Calculated properties

Within DFT-LDA, Br substituting for Se (site 1 of 3) in Pt2SSe3 [P3m1] (3.7% Br) is found to have a density of states within about 0.4 eV of the Fermi level of 0.291 states/eV per atom.
Within HSEsol, hexagonal lithium borocarbide [P-6m2] is found to have a density of states within about 0.4 eV of the Fermi level of 0.029 states/eV per atom, a shear modulus (Hill average) of 126.6 GPa, a Young's modulus (Hill average) of 301.4 GPa, an elastic constant C11 of 687.6 GPa, an elastic constant C12 of 104.7 GPa and an elastic constant C13 of -14.25 GPa.
A phosphorus-for-sulfur substitution (P(S)) (next to 3 Hf) in trigonal HfPt2S2Se4 [P3m1] (1 out of 8) was studied in rVV10, where its density of states within about 0.4 eV of the Fermi level equals 0.174 states/eV per atom.
NpPd3 [Pm-3m] was studied in SOGGA, where its density of states within about 0.4 eV of the Fermi level equals 1.846 states/eV per atom and its largest spin moment on one atom equals 3.340 μB. Experimentally, it has an ordered moment of 2 μB (for Np, neutron diffraction).
Ti3VC2N2 [P4/mmm] was studied in optB88-vdW, where its density of states within about 0.4 eV of the Fermi level equals 0.450 states/eV per atom.
Within r2SCAN+rVV10, an aluminum-for-nickel substitution (Al(Ni)) in cubic NbNi2 [Fd-3m] (1 out of 16) is found to have a density of states within about 0.4 eV of the Fermi level of 1.290 states/eV per atom.
A neutral sulfur monovacancy (V(S)) in orthorhombic Sc4As3S [Cmmm] (calculated in a cell of 32 atoms) was studied in HSE06 hybrid DFT, where its density of states within about 0.4 eV of the Fermi level equals 0.230 states/eV per atom.
Within r2SCAN meta-GGA, tetragonal Nb4ZnSi [P4/mcc] is found to have a density of states within about 0.4 eV of the Fermi level of 0.669 states/eV per atom.
Within mBEEF, an indium-for-silver substitution (In(Ag)) in hexagonal MgLaAg2 [P6_3/mmc] (1 out of 16) is found to have a density of states within about 0.4 eV of the Fermi level of 0.677 states/eV per atom.
Within HSE06 hybrid DFT, a neutral H interstitial in Hf3Cu4Si4 [C2/m] (33-atom cell) is found to have a density of states within about 0.4 eV of the Fermi level of 0.301 states/eV per atom.
Sn substituting for Zn (5-fold site) in CaZn2Al2 [P4/nmm] (5% Sn) was studied in optB88-vdW, where its density of states within about 0.4 eV of the Fermi level equals 0.335 states/eV per atom.
A cadmium-for-iridium substitution (Cd(Ir)) in pyrite-type iridium oxide (25% Cd doping) was studied in OFR2, where its density of states within about 0.4 eV of the Fermi level equals 0.570 states/eV per atom.